DFT results

Task: estimate the OFR2 result for TlGa₂ (No. 139).
Answer: density of states within about 0.2 eV of the Fermi energy 0.439 states/eV per atom and mean Fermi velocity ⟨vF⟩ 11.48 10⁵ m/s

Q: What does PBEsol give for Ga₄B₃Sb₇ (No. 146)?
A: The harmonic average of the effective mass of holes over crystal directions is 0.131 mₑ.

Q: What does PET-MAD-S 1.6 (machine-learned potential) give for MgTl₂CdF₆ (No. 123)?
A: The bulk modulus B0 is 71 GPa.

Task: estimate the r2SCAN result for RbNaO₆ (No. 12).
Answer: density of states within about 0.2 eV of the Fermi energy 1.509 states/eV per atom

Task: estimate the r2SCAN result for A15 V₃Si (+1.5% uniaxial deformation along [111]).
Answer: average volume per atom 12.9 Å3/atom
Measurements on unstrained V3Si (Pm-3n) find a volume of 13.03 Å³/atom (diffraction).

Task: estimate the vdW-DF-C09 result for 2H-CuAlO2 (P63/mmc) (+2.4% uniaxial strain along [11-20], other dimensions held).
Answer: me* 0.65 mₑ

Task: estimate the HSE06 result for SiC (No. 156) (remark: doubtful: it includes the strain energy of another functional's geometry).
Answer: heat of formation -0.31 eV per atom
When SiC (cubic, beta, F-43m) is measured, the formation enthalpy is -65.3 kJ/mol (298.15 K).

Q: What does HSE06 give for Zn8SeS3Te4 (C2)?
A: The theoretical band gap Eg is 2.42 eV.

Q: What does HSE06+BSE give for CH₄N₂S (No. 14) (4 GPa)?
A: The Eb (lowest direct exciton) is 1.791 eV and the n(589 nm) with excitonic effects is 1.907.
In the lab, CH4N2S (P21/c) at ambient pressure shows a refractive index of 1.692 (at 589 nm, greatest principal value, 298 K).

Task: estimate the r2SCAN result for HfSn₂O₆ (No. 162).
Answer: average volume per atom 12.1 Å3/atom

Task: estimate the optB88-vdW result for Zr₃Ir₂RhIn₃ (No. 189) (keeping the Zr₃Ir₂RhAl₃ lattice).
Answer: density of states within about 0.2 eV of the Fermi energy 0.523 states/eV per atom

Task: estimate the HSE06 result for Cu₂CdO₄ (No. 88) (under biaxial strain of +3% in the (001) plane).
Answer: unit-cell edge length a 5.869 Å, length of lattice vector c 9.073 Å, mass per unit volume 6.451 g/cm3, average nearest-neighbor distance ⟨dNN⟩ 1.899 Å, shortest Cu nearest-neighbour distance 1.825 Å and distance from copper to the furthest atom in its first coordination sphere 1.831 Å

Task: estimate the PET-MAD-S 1.6 (machine-learned potential) result for Rb₃RhH₆ (No. 225).
Answer: bulk modulus B0 26 GPa

Task: estimate the r2SCAN+D3(BJ)-ATM result for Lu₂Si₂O₇ (No. 12) (4.5 GPa).
Answer: average volume per atom 12.1 Å3/atom
When Lu2Si2O7 (C2/m) at ambient pressure is measured, the volume is 12.51 Å³/atom (293 K, diffraction).

Task: estimate the PBEsol result for ZrSi₂ (No. 63) (under biaxial strain of +1% in the (010) plane).
Answer: average volume per atom 16.5 Å3/atom
In experiments on unstrained ZrSi2 (Cmcm), the volume is 16.71 Å³/atom (diffraction).

Task: estimate the r2SCAN0 result for GeSi₂ (No. 164) (under biaxial strain of -2.4% in the (0001) plane).
Answer: theoretical minimum vertical band gap 2.478 eV

Task: estimate the AM05 result for WCrFe (No. 74) (remark: doubtful: it includes the strain energy of another functional's geometry).
Answer: heat of formation -0.03 eV per atom

Task: estimate the r2SCAN result for Hf₆ZnBi₂ (No. 189).
Answer: density of states within about 0.2 eV of the Fermi energy 0.410 states/eV per atom

Task: estimate the PBEsol result for InGaAs₂ (No. 123).
Answer: density of states within about 0.4 eV of the Fermi energy 0.538 states/eV per atom

Task: estimate the B1WC result for BaGe₂As₂ (No. 105).
Answer: theoretical band gap Eg 0.82 eV

Q: What does PBEsol give for Co₅Al₄Sn (No. 123)?
A: The average volume per atom is 11.9 Å3/atom.

Q: What does PBEsol give for PdZnIn4 (P4/mmm)?
A: The bulk modulus B0 is 65 GPa.

Q: What does MACE-MPA-0 (machine-learned potential) give for Ag₃AsO₄ (No. 161)?
A: The average volume per atom is 15.5 Å3/atom.
In the lab, Ag3AsO4 (P-43n) shows a volume of 14.31 Å³/atom (diffraction).

Task: estimate the PBEsol result for AgAuNiIn (P3m1).
Answer: mass per unit volume 12.06 g/cm3, average nearest-neighbor distance ⟨dNN⟩ 2.673 Å, unit-cell edge length a 2.973 Å, length of lattice vector c 8.604 Å and mean distance between the indium site and the 3 closest atoms 2.590 Å

Q: What does r2SCAN give for Nb₂Ti₃V₄ (No. 164) (under biaxial strain of +2% in the (0001) plane)?
A: The average volume per atom is 15.9 Å3/atom.

Q: What does r2SCAN give for CuAg₂VS₃Se (No. 8)?
A: The average volume per atom is 24.7 Å3/atom.

Task: estimate the MS1 result for B2 MnPd (Pm-3m) (-2% biaxial strain in the (111) plane) (remark: not the ground state; doubtful).
Answer: mean Fermi velocity ⟨vF⟩ 5.533 10⁵ m/s

Task: estimate the PBEsol result for SmAu2Ge2 (I4/mmm).
Answer: average volume per atom 20.1 Å3/atom

Q: What does r2SCANh give for CuGaAs₂Se₆ (No. 163)?
A: The theoretical minimum vertical band gap is 0.626 eV.

Task: estimate the HSE03 result for Rh₂ZnPtBi₈ (No. 139).
Answer: theoretical band gap Eg 0.00 eV

Q: What does MACE-MPA-0+D3(BJ) (machine-learned potential) give for C₂F₃N (No. 36) (3 GPa)?
A: The average volume per atom is 11.9 Å3/atom.

Task: estimate the HSE03 result for In4PbGe3Te4 (Pm) (+2.25% biaxial strain in the (001) plane, other dimensions held).
Answer: theoretical band gap Eg 0.00 eV